DFT results

We ran r2SCAN+rVV10 on a sheet of GeBiSbTe4 (-1% biaxial strain in its plane) (remark: doubtful: it includes the strain energy of another functional's geometry) and found that its ΔE vs. the undeformed cell is -2.023 meV per atom. We ran DFT-PBEsol on MnS2 (Pnnm) (+1.5% uniaxial strain along [100], other dimensions held) and found that its maximum atom-resolved spin moment is 1.084 μ_B, its ΔE vs. the undeformed cell is 2.716 meV per atom and its applied uniaxial stress (σ > 0 for tension) is 4.330 GPa. Experimentally, unstrained MnS2 (pyrite, Pa-3) has an ordered moment of 5 μB (for Mn). When BaH₂Cu₃V₂O₁₀ (C2/m, no. 12) (biaxial ε∥ = +2%, (010) plane) is calculated with DFT-PBE, the volume is 12 A^3/atom. Experimentally, unstrained BaH2Cu3V2O10 (C2/m) has a volume of 11.64 Å³/atom (diffraction). When VPd₃ (Fmmm, no. 69) is calculated with DFT-r2SCAN, the volume is 15 A^3/atom. Experimentally, VPd3 (I4/mmm) has a volume of 14.34 Å³/atom (diffraction). When BiSbS₂ (P3m1, no. 156) (biaxial ε∥ = +2.4%, (0001) plane) is calculated with PBE+D3(BJ), the (0001) out-of-plane strain is -3.009 %. When rutile TiO₂ (P4₂/mnm, no. 136) (-1.6% [001] uniaxial strain) is calculated with PBE+U (remark: doubtful), the conduction-band effective mass is 0.88 m0. When unstrained TiO2 (anatase, I41/amd) is measured, the electron mass is 1 m_e (smallest effective mass, slightly oxygen-deficient). When CaMg₂Bi₂ (P-3m1, no. 164) (+1% biaxial (0001) strain at constant perpendicular cell length) is calculated with DFT-PBEsol (remark: without LO-TO splitting), the highest-frequency Γ mode without LO–TO splitting is 229 cm⁻¹. We ran DFT-PBE on TiTa₅Ru₆ (P2/m, no. 10) (at p = 12 GPa) and found that its calculated band gap Eg is 0.0 eV. We ran MACE-MPA-0 (machine-learned potential) on Rb2TaNbO6 (Pm) (remark: doubtful: it relaxed to a cell whose proportions differ from the given one's by over 8%) and found that its volume is 14 A^3/atom. We ran PET-OMAD-S (machine-learned potential) on zinc-blende SiGe (F-43m, no. 216) and found that its Voigt–Reuss–Hill shear modulus is 46.46 GPa, its isotropic Young's modulus in the Voigt–Reuss–Hill (VRH) scheme is 116.0 GPa and its relative total energy (Cm phase taken as zero) is 1.42 meV per atom. When tetragonal GeS2 (I-42d) (-1% biaxial strain in the (110) plane) is calculated with DFT (LDA), the orientationally averaged effective hole mass (harmonic average) is 0.510 m0, the ΔE vs. the undeformed cell is 0.815 meV per atom and the mean in-plane stress (negative in compression) is -0.603 GPa. We ran DFT-HSE06 on CdSiCS (P3m1, no. 156) (uniaxial ε_[0001] = -1.5%, ε⊥ = 0) and found that its calculated band gap Eg is 1.7 eV. We ran Stillinger-Weber (force field) on CdHgZnTe₃ (P3m1, no. 156) (remark: without LO-TO splitting) and found that its highest-frequency Γ mode without LO–TO splitting is 263 cm⁻¹. When CoZnTe₂ (P-4m2, no. 115) is calculated with revPBE, the total magnetic moment per atom is 0.0 μB/atom. When YNbO₄ (P-4m2, no. 115) (at p = 12 GPa) is calculated with GW (G₀W₀@PBE), the calculated band gap Eg is 2.8 eV. Experimentally, YNbO4 (C2/c) at ambient pressure has a band gap of 4.1 eV (powder, absorption edge and luminescence excitation). When NiW (P4/mmm) is calculated with DFT-PBE, the frequency of the lowest Γ-point optical mode (negative values denote imaginary frequencies) is 171.1 cm⁻¹.